Calculated properties

Y$_{2}$Zr$_{2}$N$_{3}$ (C2/m, no. 12) was studied in isotropic Eliashberg theory in r2SCAN, where its T$_{c}$ from the isotropic Eliashberg equations using r2SCAN with any SOC correction applied equals 0.4 K. Within r2SCAN meta-GGA, NdRuO$_{3}$ (Pnma, no. 62) (remark: 4f moments left out) is found to have a largest atomic magnetic moment of 0.57 μB, a magnetisation μ$_{0M}$ of 0.00 T and an E(lowest non-FM order) − E(FM) of -8 meV per magnetic atom. Within r2SCAN+rVV10, half-Heusler LiMgP (F-43m) is found to have an enthalpy of formation of -0.9 eV per atom. Within r2SCAN meta-GGA, BeGa$_{2}$O$_{4}$ (I$\bar{4}$2d, no. 122) is found to have a ρ of 5.02 g/cc, a signed distance to the hull of all other phases (positive above) of 43 meV atom⁻¹ and a cohesion energy of 5.28 eV per atom. RbBiO$_{3}$ (Pm$\bar{3}$m, no. 221) was studied in r2SCAN meta-GGA, where its ρ equals 7.43 g/cc, its signed distance to the hull of all other phases (positive above) equals 86 meV atom⁻¹, its cohesion energy equals 3.49 eV per atom and its N(E$_{F}$) equals 0.45 per eV per atom. Within HSEsol, of the electrons alone, at long wavelengths, InAlP$_{2}$ (Pna2$_{1}$, no. 33) is found to have a birefringence δ of 0.063 and a refraction index of 2.853. Measurements on InAlP2 (alloy, F-43m) find a refractive index of 2.9251 (film, at 1735.21 nm, spectroscopic ellipsometry at 1.735 µm). Within Meep, on r2SCAN with the gap of HSE06, CaLaAgSeS$_{2}$ (Pnma, no. 62) (gap: HSE06, wavelength: 248, period: 100, width: 27, height: 150) is found to have a polarization extinction ratio (PER) of the wire grid at 248 nm of 49.5 dB and a transmittance of the wire-grid polariser at a wavelength of 248 nm of 50 %. Within r2SCAN+DMFT at 600 K with no U on the anions and a fixed double counting, paramagnetic, from the conductivity under 0.5 eV, CsFe$_{2}$GeAs (I4mm, no. 107) (double counting: fixed, bands: r2scan, kelvin: 600, wavelength: 5000) is found to have a ħω_p (DMFT, σ(ω) integrated from 0 to 0.5 eV) of 2.31 eV. SrPb(BO3)2 (R-3) was studied in r2SCAN meta-GGA, where its enthalpy of formation equals -2.3 eV per atom. The (112) surface of low-temperature monoclinic BaBiO3 (P21/c) was studied in r2SCAN meta-GGA, where its surface energy equals 0.7 J/m^2. Within r2SCAN+rVV10, a (110)-oriented CdGa$_{2}$GeAs$_{4}$ surface (Pmn2$_{1}$, no. 31) is found to have an ionization potential of 5.2 eV. Within r2SCAN meta-GGA, HfTi$_{2}$C$_{3}$ (P$\bar{3}$m1, no. 164) is found to have a G of 188 GPa and an elastic modulus of 453 GPa. Within an index that was given by hand, layered perovskite Ca$_{2}$Nb$_{2}$O$_{7}$ (P2$_{1}$, no. 4) (gap: HSE06, wavelength: 193, period: 100, width: 30, height: 150) (remark: with an index that was given by hand) is found to have a polarization extinction ratio (PER) of the wire grid at 193 nm of 50.6 dB, a transmittance of the wire-grid polariser at a wavelength of 193 nm of 27 %, a thin-film refractive index (n) at λ = 193 nm of 2.25 and a 193 nm k value of the film of 1.16. Nb$_{2}$BN (Cmcm, no. 63) was studied in r2SCAN meta-GGA, where its incompressibility equals 299 GPa. a (10$\bar{1}$1)-oriented HoV$_{6}$Sn$_{6}$ surface (P6/mmm, no. 191) was studied in r2SCAN meta-GGA, where its surface energy equals 1.5 J/m^2. a (110)-oriented LiMgGa surface (P4/nmm, no. 129) was studied in r2SCAN meta-GGA (remark: perhaps lowered by a distortion), where its surface energy equals 0.8 J/m^2. AgSi2P3 (Cmc21) was studied in r2SCAN meta-GGA, where its calculated VBM–CBM gap equals 0.6 eV. Within r2SCAN, harmonic, LaFe6Pt2InSb24 (R-3) (element: In) is found to have a lowest Γ-point optical phonon frequency (r2SCAN, negative if imaginary) of 27 cm⁻¹, a highest Γ-point phonon frequency without LO-TO splitting (r2SCAN) of 288 cm⁻¹, a r2SCAN frequency of the softest cell-doubling mode (imaginary shown as negative) of 22 cm⁻¹, a largest imaginary phonon frequency (r2SCAN, given as negative, 0 if none) of 0 cm⁻¹, an upper limit of the r2SCAN phonon spectrum of 297 cm⁻¹ and an average phonon frequency (r2SCAN) of 148 cm⁻¹. GaVO$_{4}$ (P2$_{1}$/c, no. 14) was studied in r2SCAN meta-GGA, where its V/N equals 16 Å3/atom. Within r2SCAN meta-GGA, MgZn3O4 (R3m) is found to have a V/N of 12 Å3/atom. Within HSE06 hybrid DFT, MnCN$_{2}$ (R$\bar{3}$m, no. 166) is found to have a calculated smallest direct band-gap energy E$_{g}$,dir of 3.83 eV. Within r2SCAN meta-GGA, LiSrCuSiS$_{4}$ (P1, no. 1) is found to have a ρ of 3.12 g/cc and a cohesion energy of 4.24 eV per atom. 2H beta-GaSe was studied in r2SCAN meta-GGA, where its calculated VBM–CBM gap equals 1.6 eV. When it is measured, the band gap is 2.0 eV. Within HSE06 hybrid DFT, HgCdSnS$_{4}$ (Imma, no. 74) is found to have a calculated smallest direct band-gap energy E$_{g}$,dir of 0.90 eV.